Calculated properties

monoclinic Ca3WO6 (C2/m), +3% strain along the [100] axis, no transverse cell relaxation by r2SCAN meta-GGA => lowest optical phonon at the zone centre (negative if imaginary) 20.35 cm⁻¹, mean electronic relative permittivity 4.002, long-wavelength refractive index (mean over directions) 2.000
MgPb3SnS5 (R3m), -2.4% uniaxial strain along [0001] by PET-OMAD-S (machine-learned potential) (remark: without LO-TO splitting) => highest zone-center phonon 277 cm-1
stannite Cu2ZnGeSe4 (I-42m), -1% (001) biaxial strain by HISS => computed band gap 1.45 eV [measured: unstrained Cu2ZnGeSe4 (phase not stated): band gap 1.63 eV (direct)]
monoclinic Ti2TaSi3 (P2/m) by DFT (PBEsol) => mean distance from the Si site to its 12 nearest neighbours 2.736 Å
orthorhombic CuSbS (Pmn2_1) by DFT (PBEsol) => density of states within about 0.2 eV of the Fermi level 0.343 states/eV per atom, shear modulus (Hill average) 23.55 GPa, Young's modulus (Hill average) 64.71 GPa, Drude plasma energy (mean over directions) 4.216 eV, resistivity times mean free path, ρλ (mean over directions) 18.21 10⁻¹⁶ Ω m², Poisson's ratio (Hill average) 0.374
chalcopyrite BeSiN2 by HSE06 hybrid DFT => computed smallest direct gap 4.868 eV
Cu2HgGeS2Te2 (Fmm2), +1.6% biaxial strain in the (010) plane, other dimensions held by HSE06 hybrid DFT (remark: doubtful) => computed smallest direct gap 0.629 eV
In4GaAs4P (Imm2) by DFT (PBEsol) => volume 26.4 Å³/atom
tetragonal Fe4HfSi3 (P4/mmm), biaxially strained by -3% in the (001) plane, cell otherwise fixed by DFT (PBEsol) => lowest optical phonon at the zone centre (negative if imaginary) 195.0 cm⁻¹
tetragonal Mg2HfZr7Zn2 (I4mm), +3% strain along the [001] axis, no transverse cell relaxation by r2SCAN meta-GGA => lowest optical phonon at the zone centre (negative if imaginary) 72.83 cm⁻¹
rhombohedral ZnAlSbTe (R3m) by DFT (PBEsol) => lowest optical phonon at the zone centre (negative if imaginary) 43.48 cm⁻¹
MgHg3Se3Te (Pmm2) by TPSS => formation energy -0.44 eV/atom
monoclinic Lu4Si3GeO14 (Pm) by MACE-MPA-0 (machine-learned potential) (remark: without LO-TO splitting) => highest zone-center phonon 999 cm-1
monoclinic Cu2SiS3, biaxially strained by +3% in the (001) plane, cell otherwise fixed by r2SCAN+D3(BJ) => computed smallest direct gap 1.381 eV [measured: unstrained Cu2SiS3 (Cc): band gap 2.56 eV (powder)]
monoclinic GaIn2B2As5 (Cm) by DFT (PBEsol) => volume 20.4 Å³/atom
tetragonal ScHfN2 (P4/mmm) by GAM => volume 11.6 Å³/atom